DFT results

DFT (PBEsol) gives Sr$_{3}$TaN$_{3}$ in Cmcm, #63 (remark: doubtful) a harmonic mean of the directional hole effective masses of 1.319 m_0. r2SCAN+D3(BJ) gives SO$_{2}$ in Aea2, #41 (pressure: 1 GPa) a harmonic mean of the directional hole effective masses of 1.691 m_0. DFT (PBEsol) gives In$_{2}$O$_{3}$ in Cmc2$_{1}$, #36 (biaxially strained by +3% in the (001) plane) (remark: doubtful) a harmonic mean of the directional hole effective masses of 2.541 m_0. DFT (r2SCAN) gives La4PdO7 in C2/m (-4.5% uniaxial strain along [100], other dimensions held) a harmonic mean of the directional hole effective masses of 1.992 m_0, a strain energy of 27.54 meV/atom and a uniaxial stress (+ tensile, − compressive) of -13.00 GPa. DFT (PBEsol) predicts that AuAlSiO4 in I-4 has a harmonic mean of the directional hole effective masses of 3.983 m_0. mTASK gives Li$_{2}$Lu$_{2}$Pd$_{2}$SnSi in R3m, #160 (in the Li$_{2}$Lu$_{2}$Pd$_{2}$SiGe lattice) a harmonic mean of the directional hole effective masses of 0.197 m_0. DFT (r2SCAN) gives GaAl2As3 in P3m1 a harmonic mean of the directional hole effective masses of 0.231 m_0. rVV10 predicts that Ge$_{2}$H$_{4}$O$_{2}$SSe in Pc, #7 has a harmonic mean of the directional hole effective masses of 1.032 m_0. mBJ predicts that Cd$_{2}$GeSiN$_{4}$ in I$\bar{4}$2m, #121 has a harmonic mean of the directional hole effective masses of 1.753 m_0. DFT (r2SCAN) gives Be2Zn5Se2Te5 in R3m a harmonic mean of the directional hole effective masses of 0.323 m_0. r2SCAN+D3(BJ) gives C$_{3}$HClS$_{3}$ in P2$_{1}$/c, #14 a harmonic mean of the directional hole effective masses of 2.625 m_0. DFT (PBEsol) predicts that K2NiF4-type Ca$_{2}$GeO$_{4}$ in I4/mmm, #139 (+1.5% equibiaxial strain in (001), other strain components zero) has a harmonic mean of the directional hole effective masses of 1.242 m_0, a strain energy of 4.838 meV/atom and an average in-plane stress (tensile positive) of 4.393 GPa. rev-vdW-DF2 gives AlSeCl$_{7}$ in P1, #1 (remark: doubtful) a harmonic mean of the directional hole effective masses of 5.758 m_0. vdW-DF-cx predicts that CsSnSbBr$_{6}$ in P312, #149 has a harmonic mean of the directional hole effective masses of 3.379 m_0. mTASK predicts that CsIBr$_{2}$ in P6$_{3}$/mmc, #194 (remark: doubtful) has a harmonic mean of the directional hole effective masses of 2.138 m_0. DFT (PBEsol) gives InGaS$_{3}$ in P6$_{1}$, #169 (pressure: 4.5 GPa) (remark: doubtful: two programs disagree under PBEsol) a harmonic mean of the directional hole effective masses of 1.142 m_0. DFT (r2SCAN) gives Mg3Hg2Te5 in I-4m2 a harmonic mean of the directional hole effective masses of 0.321 m_0, a G$_{VRH}$ of 13.79 GPa, an isotropic Young's modulus in the Voigt–Reuss–Hill (VRH) scheme of 36.97 GPa, a second-order elastic constant C$_{11}$ of 61.79 GPa and a second-order elastic constant C$_{12}$ of 22.11 GPa. DFT (PBEsol) predicts that Na2CuSbS4 in I-42m (remark: doubtful) has a harmonic mean of the directional hole effective masses of 0.802 m_0. DFT-LDA gives Cd3MgS3Se in Amm2 a harmonic mean of the directional hole effective masses of 0.310 m_0. DFT-LDA gives WS$_{2}$ in P$\bar{6}$m2, #187 (pressure: 3 GPa) a harmonic mean of the directional hole effective masses of 0.834 m_0. When WS2 (single layer, P63/mmc) is measured, the hole mass is 0.4 m_e (monolayer, film, 110 K, ARPES). DFT (PBEsol) predicts that cubic CsPbF3 in Pm-3m has a harmonic mean of the directional hole effective masses of 0.325 m_0. DFT (r2SCAN) predicts that Sc2In2P3F3 in C2 (+3% uniaxial strain along [010]) has a harmonic mean of the directional hole effective masses of 1.321 m_0, a strain energy of 2.550 meV/atom and a uniaxial stress (+ tensile, − compressive) of 1.442 GPa. DFT (PBEsol) predicts that Sr$_{2}$MgSe$_{3}$ in P$\bar{3}$m1, #164 has a harmonic mean of the directional hole effective masses of 0.371 m_0, a G$_{VRH}$ of 28.44 GPa, an isotropic Young's modulus in the Voigt–Reuss–Hill (VRH) scheme of 71.87 GPa, a second-order elastic constant C$_{11}$ of 82.82 GPa and a second-order elastic constant C$_{12}$ of 33.50 GPa. DFT (PBEsol) predicts that RbLiMoO$_{4}$ in P31c, #159 (biaxially strained by +1% in the (0001) plane) (remark: doubtful) has a harmonic mean of the directional hole effective masses of 3.723 m_0.